First-principles data

CaCoTi2O6 in P4_2/nmc was studied in HSE06, where its volume equals 10.4 Å³/atom. The (10-14) surface of KNaCl2 in R-3m was studied in r2SCAN+rVV10, where its ionization potential equals 6.65 eV. Within r²SCAN, FeAlN2 in P-4m2 (temperature: 300) (remark: without scattering by spins) is found to have a lattice thermal conductivity in its best direction at 300 K by the Boltzmann equation in r2SCAN of 138.91 W/(m K), a mean lattice thermal conductivity with one isotope of each element at 300 K by the Boltzmann equation in r2SCAN of 139.12 W/(m K), a lattice thermal conductivity along a at 300 K by the Boltzmann equation in r2SCAN of 138.91 W/(m K), a lattice thermal conductivity along b at 300 K by the Boltzmann equation in r2SCAN of 138.91 W/(m K) and a lattice thermal conductivity along c at 300 K by the Boltzmann equation in r2SCAN of 131.96 W/(m K). Cu3Au-type MnNi3 was studied in phonons alone in PBEsol, with the spins held in order, at 300 K, where its phonon-limited resistivity at 300 K equals 5.82 μΩ cm and its phonon-limited mean free path of electrons at 300 K equals 19.7 nm. In the lab, it shows a resistivity of 30 μΩ cm (ordered fcc, atomically ordered, before neutron irradiation). Within r²SCAN, Zr8ON6 in Fm-3m is found to have a bulk modulus of 239 GPa. Ti3Mo2Ge3 in P63/mcm was studied in r²SCAN, where its magnetic moment equals 0.00 μB/atom. TlInN in P-3m1 (without spin polarization) was studied in r²SCAN, where its density equals 8.31 g/cm³, its cohesive energy equals 2.88 eV/atom and its states at Fermi level equals 0.334 per eV per atom. Within r²SCAN, CaPt3O7 in R-3 is found to have a volume of 13.5 Å³/atom. the BeHfN2(11-20) surface in P3m1 was studied in r²SCAN, where its surface energy equals 1.57 J/m2. Within PBEsol, the (210) surface of Li2MoO4 in Fd-3m (remark: perhaps lowered by a distortion) is found to have a surface energy of 0.50 J/m2. Within r2SCAN+U, BaCr2O4 in Pmmn is found to have a calculated least direct gap of 2.86 eV. Within r²SCAN, Pt2Au4Al in I4/mmm is found to have a root-mean-square Fermi velocity of 12.21 10⁵ m/s, a plasma frequency along a of 7.42 eV, a plasma frequency along b of 7.42 eV and a plasma frequency along c of 8.22 eV. the Bi12TiO20(301) surface in I23 was studied in r²SCAN, where its surface energy equals 0.60 J/m2. Within r2SCAN+U, HfVO3 in R3c is found to have a volume of 11.7 Å³/atom. Within PBEsol, Ir2Be3 in I4/mmm is found to have a shear modulus of 135 GPa and a Young's modulus of 341 GPa. Within HSE06, SrPbO3 (strontium plumbate) in R-3 is found to have a volume of 15.8 Å³/atom. Experiment gives SrPbO3 (Pnma) a volume of 14.54 Å³/atom (diffraction).